Simulation summary

Compound; Space group; Case; Method; Remark; Result; measured
Ba2TiTaO6; P4/mmm; -3% biaxial strain in the (001) plane; PBEsol; -; "density of electronic states g(E) within roughly 0.2 eV on either side of the Fermi level 0.203 states/eV per atom; strain-induced change in total energy 33.10 meV atom⁻¹; mean in-plane stress (negative in compression) -14.06 GPa"; -
LiTaO3; C2/c; under biaxial strain of -3% in the (100) plane, other dimensions fixed; MACE-MPA-0 (machine-learned potential); -; "strain-induced change in total energy 12.54 meV atom⁻¹; mean in-plane stress (negative in compression) -5.837 GPa"; -
Ga4Al3N4P3; Cm; -; LDA; doubtful: it includes the strain energy of another functional's geometry; formation energy -0.67 eV/atom; -
CuFe; P-6m2; biaxially strained by -1% in the (10-10) plane; PBE; -; cell volume per atom 11.9 Å³ per atom; -
CdSnO3; Cm; -; PBE; -; average electron effective mass 0.11 m0; -
ordered Ga0.2Al0.8P; Cm; biaxially strained by -1% in the (001) plane; GFN1-xTB (tight binding); -; cell volume per atom 21.4 Å³ per atom; -
ordered In0.75Al0.25As; R3m; -; PBE; -; "density 4.975 g cm⁻³; avg. NN distance r_NN 2.598 Å; a 4.293 Å; lattice constant c 42.10 Å; average distance from the As site to its first coordination shell 2.627 Å"; -
InGa2N3; C2221; -; PET-OMat-S (machine-learned potential); -; formation energy -0.30 eV/atom; -
ordered Ga1.5Al0.5NSb; Cmm2; -; PBE; -; density of electronic states g(E) within roughly 0.2 eV on either side of the Fermi level 0.272 states/eV per atom; -
TmMn4Al8; I4/mmm; -; PBE; -; formation energy -0.35 eV/atom; -
SnO; -; nanosheet, +2% uniaxial strain along the shortest lattice vector; PBEsol; -; "avg. NN distance r_NN 2.217 Å; thickness t measured between outermost atomic centres 2.356 Å; shortest O–neighbor distance in the first coordination shell 2.217 Å; distance from O to its farthest first-shell neighbor 2.237 Å; in-plane lateral strain -2.166 %"; -
RuNiCu; P3m1; -; PET-OMat-S (machine-learned potential); -; B_0 198 GPa; -
ordered Ge0.125Si0.875; P-43m; uniaxial strain ε = -2% along [111]; MACE-MPA-0 (machine-learned potential); -; minimum optical phonon frequency ω_min at the Γ point (imaginary modes negative) 126.9 cm-1; -
2H-WSSe; P63mc; -; rev-vdW-DF2; without LO-TO splitting; highest phonon wavenumber at q = 0 (without LO–TO splitting) 409 cm-1; WSSe (Janus 2H-type monolayer, P3m1): highest zone-centre phonon 423 cm⁻¹ (monolayer, 10 K, Raman)
SnBi2Te4; -; nanosheet; PET-MAD-S 1.6 (machine-learned potential); -; average in-plane Young's modulus of the sheet 55.11 N/m; -
Ge2SeTe; R-3m; -; PBE; -; "density 5.872 g cm⁻³; avg. NN distance r_NN 2.904 Å; a 4.131 Å; lattice constant c 40.39 Å; average distance from the Ge site to its 6 nearest neighbors 2.920 Å"; -
Mg4CaO5; Immm; -; PBE; -; formation energy -2.66 eV/atom; -
In2BAs3; P3m1; biaxially strained by +3% in the (0001) plane; PBE; -; "density of electronic states g(E) within roughly 0.2 eV on either side of the Fermi level 0.072 states/eV per atom; strain-induced change in total energy 13.60 meV atom⁻¹; mean in-plane stress (negative in compression) 2.901 GPa"; -
C15 NaPt2; Fd-3m; at 2.5 GPa; MACE-MPA-0 (machine-learned potential); -; B_0 136 GPa; -
MoReS4; Pm; uniaxial strain ε = +1% along [100]; r2SCAN; -; density of electronic states g(E) within roughly 0.2 eV on either side of the Fermi level 0.502 states/eV per atom; -
Li8MnAg4; Fmm2; -; PBE; -; "a 13.48 Å; lattice parameter b 13.54 Å; lattice constant c 9.644 Å"; -
VOCl; -; sheet; r2SCAN; -; ionization energy 5.80 eV; -
BiSbSeTe2; -; nanosheet; r2SCAN; -; electron affinity 4.42 eV; -
ordered W0.5Mo0.5S1.5Te0.5; P3m1; under biaxial strain of +3% in the (0001) plane, other dimensions fixed; PBE0@PBE; doubtful: the step to a band edge, which was taken from another method's bands, may not hold here; calculated E_g (direct) 2.009 eV; -